DFT results

formula  space group  lab value  method  result
CSi3  R3m  -  GFN1-xTB (tight binding)  elastic constant C44 55.62 GPa
α-Ti  P63/mmc  C44 46.7 GPa (hcp), Poisson's ratio 0.321 (hcp), longitudinal speed of sound 6130 m/s (293 K), transverse speed of sound 3.19 km/s (polycrystal), Debye temperature 420 K (α, calorimetric)  PET-OMat-S (machine-learned potential)  elastic constant C44 45.93 GPa; Poisson's ratio (Hill average) 0.271; longitudinal speed of sound in a polycrystal 6.375 km/s; transverse speed of sound in a polycrystal 3.572 km/s; elastic Debye temperature 457.5 K
CrCoTe2 (chromium cobalt telluride)  P-3m1  -  SevenNet-l3i5 (machine-learned potential)  elastic constant C44 36.54 GPa; Poisson's ratio (Hill average) 0.334; longitudinal speed of sound in a polycrystal 4.031 km/s; transverse speed of sound in a polycrystal 2.014 km/s; elastic Debye temperature 248.6 K
Ba2HfTe4  I4/mmm  -  RPBE  elastic constant C44 10.89 GPa; Poisson's ratio (Hill average) 0.319; longitudinal speed of sound in a polycrystal 3.219 km/s; transverse speed of sound in a polycrystal 1.660 km/s; elastic Debye temperature 162.0 K
Co-Ni-Cu compound Co2NiCu  R3m  -  EAM (force field)  elastic constant C44 57.75 GPa; Poisson's ratio (Hill average) 0.314; longitudinal speed of sound in a polycrystal 5.302 km/s; transverse speed of sound in a polycrystal 2.763 km/s; elastic Debye temperature 411.0 K
Ta3W3C4  P3m1  -  MACE-MPA-0 (machine-learned potential)  elastic constant C44 81.95 GPa
Ru  Fm-3m  Ru (P63/mmc): longitudinal speed of sound 6530 m/s; Ru (hcp, P63/mmc): Poisson's ratio 0.251, transverse speed of sound 3740 m/s; Ru (hexagonal, P63/mmc): Debye temperature 600 K  RPBE  elastic constant C44 238.6 GPa; Poisson's ratio (Hill average) 0.239; longitudinal speed of sound in a polycrystal 6.662 km/s; transverse speed of sound in a polycrystal 3.902 km/s; elastic Debye temperature 534.5 K
ScYN2 (scandium yttrium nitride)  P4/mmm  -  DFT (PBEsol)  elastic constant C44 141.2 GPa